In experiments on Ir0.5Pt0.5 (fcc solid solution, Fm-3m), the bulk modulus is 321 GPa (300 K, synchrotron XRD in diamond anvil cell). At the PET-OMAD-S (machine-learned potential) level, PtIr [#166] shows a bulk modulus of 293 GPa.